Within r²SCAN, rocksalt HfC is found to have a density of states within about 0.2 eV of the Fermi energy of 0.120 states/eV per atom, a direction-averaged Drude plasma frequency of 3.670 eV and a (ρλ)_avg over directions of 27.97 10⁻¹⁶ Ω m².
HfRh2Fe (P4/mmm) was studied in MACE-MPA-0 (machine-learned potential) (remark: not the ground state), where its V/N equals 15.1 A^3/atom.
BeMgSe2 (P-4m2) was studied in GGA-PBEsol, where its elastic tensor component C13 equals 48.37 GPa, its elastic tensor component C33 equals 100.5 GPa, its elastic tensor component C44 equals 28.40 GPa, its VRH Poisson's ratio equals 0.317, its polycrystalline P-wave velocity equals 5.029 km s⁻¹ and its shear sound speed (polycrystalline) equals 2.602 km s⁻¹.
W2Mo2Al3Pt (Cmm2) was studied in DFT-LDA, where its density of states within about 0.2 eV of the Fermi energy equals 0.642 states/eV per atom.
As measured, HfO2 (monoclinic, P21/c) has a smallest direct gap of 5.61 eV (powder, 300 K, diffuse reflectance). Within PBEsol0, o-HfO2 (Pca21) is found to have a computed direct band gap of 7.104 eV.
HfSe3 (P21/m) was studied in HSE06+D3(BJ), where its V/N equals 22.0 A^3/atom.
Pb2CGe (P63mc) was studied in N12, where its density of states within about 0.2 eV of the Fermi energy equals 0.369 states/eV per atom.
Within GW (G0W0@HSE06), SrCaNCl (P63mc) is found to have a computed direct band gap of 3.990 eV.
Within r²SCAN, CdHg2ZnTe2S2 (Amm2) is found to have a density ρ of 6.510 g cm⁻³, an average nearest-neighbor distance ⟨dNN⟩ of 2.562 Å, a length of lattice vector a of 4.311 Å, a cell length b of 8.737 Å, a cell parameter along the c axis of 12.17 Å and a Te–neighbour distance averaged over the 4 closest atoms of 2.757 Å.
Within r²SCAN, Sc2O2S (P-3m1) (-1.5% biaxial strain in the (0001) plane) is found to have a strain energy per atom of 5.713 meV atom⁻¹ and an average in-plane normal stress (+ tensile, − compressive) of -4.386 GPa.
AuZn3 (P63/mmc) (on the lattice of PdZn3) was studied in DFT-LDA, where its density of states within about 0.2 eV of the Fermi energy equals 0.232 states/eV per atom.
As measured, Bi2O2Se (I4/mmm) has a volume of 18.49 Å³/atom (diffraction). Within DFT-LDA, Bi2O2Se (Immm) is found to have a V/N of 21.9 A^3/atom.
MnFeGa (I4mm) was studied in r²SCAN, where its computed band gap Eg equals 0.00 eV.
Within MACE-MPA-0 (machine-learned potential), Nb3Ga2 (P4/mbm) is found to have a formation energy from the elements of -0.34 eV atom⁻¹.
Within DFT-LDA, Cd4HgS4Te (Imm2) is found to have a V/N of 26.1 A^3/atom.
Within r²SCAN, SrNb2Se6 (C2/m) (remark: doubtful) is found to have an effective mass of electrons of 1.11 m_0.
NaZnAs (P-6m2) was studied in MACE-MPA-0 (machine-learned potential), where its V/N equals 23.6 A^3/atom.
Ca3Ag2Ga (P4/mmm) was studied in GGA-PBEsol, where its density of states within about 0.2 eV of the Fermi energy equals 0.609 states/eV per atom.
Within GGA-PBEsol, Sr2ZnO2Br2 (C2/m) (+1% biaxial strain in the (100) plane) is found to have a V/N of 21.6 A^3/atom.
Within r²SCAN, TaMoW3 (I4mm) is found to have a formation energy from the elements of -0.09 eV atom⁻¹.
Within vdW-DF2, MgHg4Se4Te (I-4m2) (+3.6% biaxial strain in the (001) plane) is found to have a V/N of 34.6 A^3/atom.
When Ag2O3 (Fdd2) is measured, a = 10.49, b = 12.869, c = 3.664 Å (diffraction, on the paper's own axes). When unstrained Ag2O3 (Fdd2) is measured, the density is 7.084 g/cm³. Within HSE, Ag2O3 (Fdd2) (-2% biaxial strain in the (100) plane) is found to have a length of lattice vector a of 10.57 Å, a cell length b of 12.49 Å, a cell parameter along the c axis of 3.742 Å, a density ρ of 7.096 g cm⁻³, an average nearest-neighbor distance ⟨dNN⟩ of 1.954 Å and a shortest Ag nearest-neighbour distance of 1.936 Å.
Experimentally, unstrained SrSe (NaCl type, Fm-3m) has a band gap of 3.81 eV (single crystal, 2 K, indirect, X conduction band to Γ valence band). Within DSH, rock-salt SrSe (Fm-3m) (-1.2% biaxial strain in the (001) plane) is found to have a computed band gap Eg of 3.65 eV.
Within DFT-LDA, Sc2GaN3 (P21/m) (on the lattice of Sc2InN3) is found to have a computed direct band gap of 0.821 eV.